Computed values

LiCrP2S6 [C2/c, No. 15] by HSE06 -> calculated lowest direct bandgap 3.04 eV
Pr2SmN3 [P-3m1, No. 164] by HSE06 (remark: 4f levels left out) -> calculated lowest direct bandgap 0.69 eV
Ca5Bi3F [I4/mcm, No. 140] by HSE06 -> calculated lowest direct bandgap 0.42 eV, calculated band gap including spin-orbit coupling 0.00 eV
InIrSe3 [R-3, No. 148] by HSE06 -> calculated lowest direct bandgap 1.28 eV, calculated band gap including spin-orbit coupling 1.25 eV, calculated spin-orbit-corrected direct band-gap energy 1.27 eV
RbSrPO4 [Pnma] by HSE06 -> calculated lowest direct bandgap 7.05 eV, calculated band gap including spin-orbit coupling 7.05 eV
ScInSnCl6 [P312, No. 149] by r²SCAN+rVV10 -> calculated lowest direct bandgap 2.85 eV, calculated band gap including spin-orbit coupling 2.72 eV
SrSnTe2 [P4/mmm] by HSE06 -> calculated lowest direct bandgap 0.72 eV, calculated band gap including spin-orbit coupling 0.48 eV, calculated spin-orbit-corrected direct band-gap energy 0.48 eV
TlHg2InF8 [P-1, No. 2] by HSE06 -> calculated lowest direct bandgap 3.45 eV, calculated band gap including spin-orbit coupling 2.81 eV, calculated spin-orbit-corrected direct band-gap energy 3.43 eV
NbNiIn [F-43m] by HSE06 -> calculated lowest direct bandgap 0.10 eV, calculated band gap including spin-orbit coupling 0.00 eV
MgSb2Se4 [Cmc21] by HSE06 -> calculated lowest direct bandgap 1.75 eV, calculated band gap including spin-orbit coupling 1.53 eV, calculated spin-orbit-corrected direct band-gap energy 1.67 eV
BaCdSbCl [P4/nmm, No. 129] by HSE06 -> calculated lowest direct bandgap 0.39 eV, calculated band gap including spin-orbit coupling 0.17 eV, calculated spin-orbit-corrected direct band-gap energy 0.17 eV
La3Al2CrO9 [P-3m1] by HSE06 -> calculated lowest direct bandgap 4.17 eV
ordered Cs0.625Rb0.375Cl [R-3m, No. 166] by HSE06 -> calculated lowest direct bandgap 6.20 eV, calculated band gap including spin-orbit coupling 6.14 eV
Fr5NbO4F2 [Amm2, No. 38] by HSE06 -> calculated lowest direct bandgap 4.54 eV, calculated band gap including spin-orbit coupling 4.48 eV, calculated spin-orbit-corrected direct band-gap energy 4.48 eV
M-type YTaO4 by HSE06 -> calculated lowest direct bandgap 5.91 eV, calculated band gap including spin-orbit coupling 5.75 eV, calculated spin-orbit-corrected direct band-gap energy 5.91 eV; vs experimental value: band gap 5.0 eV (transmittance)
Na3Al2(PO4)2F3 [Cmc21] by HSE06 -> calculated lowest direct bandgap 6.76 eV, calculated band gap including spin-orbit coupling 6.75 eV